First-principles data

| formula | symmetry | system | functional | result | observed |
|---|---|---|---|---|---|
| CaPbF6 | Fm-3m, No. 225 | - | PET-MAD-S 1.6 (machine-learned potential) | atomic volume 20 Å³ per atom | - |
| O3-LiCoO2 | - | (0001) plane strained biaxially by +1.5%, remaining dimensions unchanged | RPBE | strain energy per atom 4.542 meV/atom; avg. in-plane stress (+ = tension) 5.554 GPa | - |
| InW | Pm-3m, No. 221 | - | DFT-r2SCAN | calculated density 13.85 g/cm³; average nearest-neighbor distance ⟨d_NN⟩ 2.855 Å; average distance between W and its 8 nearest neighbours 2.855 Å; average distance between In and its 8 nearest neighbours 2.855 Å | - |
| NaCl-type CuBr | - | - | HSEsol | theoretical E_gap 1.8 eV | CuBr (F-43m): band gap 3.08 eV (direct) |
| TiWTaAl | F-43m, No. 216 | - | DFT-r2SCAN | bulk modulus B_0 188 GPa | - |
| K2S | Fm-3m, No. 225 | - | GW (G0W0@PBE) | theoretical E_gap 4.1 eV | - |
| Ruddlesden-Popper Sr2TiO4 | - | - | PET-MAD-S 1.6 (machine-learned potential) | atomic volume 14 Å³ per atom | volume 13.58 Å³/atom (diffraction) |
| TiWHfC | P-6m2, No. 187 | - | WC | density of electronic states g(E) within roughly 0.2 eV on either side of the Fermi level 0.886 states/eV per atom | - |
| YZr3B8 | P6/mmm, No. 191 | - | PET-OMAD-S (machine-learned potential) | atomic volume 10 Å³ per atom | - |
| MgAl2O4 spinel | - | under uniaxial strain of -2% in the [001] direction | PET-OMAD-S (machine-learned potential) | directionally averaged lattice thermal conductivity κ_L at 300 K 30.60 W m⁻¹ K⁻¹; lattice thermal conductivity κ_⊥ (normal to c) at 300 K 30.29 W m⁻¹ K⁻¹; phonon thermal conductivity along the c-axis at 300 K 31.21 W m⁻¹ K⁻¹; mean κ_lat of the monoisotopic crystal at T = 300 K 30.96 W m⁻¹ K⁻¹ | unstrained MgAl2O4 (Fd-3m): thermal conductivity 15 W/(m K) (ceramic); unstrained MgAl2O4 (spinel, Fd-3m): thermal conductivity 0.15 W/(cm K) (single crystal, 298 K), thermal conductivity 14.6 W/(m K) (300 K) |
| YAlN2 | P3m1 | -3% biaxial strain in the (0001) plane | DFT-PBEsol | strain perpendicular to the (0001) plane 3.030 % | - |
| TaRuCN | P3m1, No. 156 | - | DFT-r2SCAN | atomic volume 11 Å³ per atom | - |
| LiI | Fm-3m | -1.5% biaxial strain in the (001) plane | HSE06@PBE | theoretical E_gap 5.2 eV | unstrained LiI (NaCl structure, Fm-3m): band gap 6.1 eV |
| WHfC2 | P-6m2, No. 187 | - | DFT-r2SCAN | density of electronic states g(E) within roughly 0.2 eV on either side of the Fermi level 0.304 states/eV per atom; ⟨v_F⟩ 7.370 10⁵ m/s; Drude plasma energy ħω_p averaged over directions 6.039 eV; free-carrier plasma energy in the ab plane 5.181 eV; unscreened plasma frequency along c 7.464 eV; direction-averaged ρλ 10.93 10⁻¹⁶ Ω m² | - |
| hexagonal Na3P | - | under biaxial strain of +2% in the (0001) plane | DFT-r2SCAN | strain energy per atom 4.002 meV/atom; avg. in-plane stress (+ = tension) 1.357 GPa | - |
| Li2Zn2AsP | P-4m2, No. 115 | 1/1 superlattice | DFT-r2SCAN | atomic volume 16 Å³ per atom | - |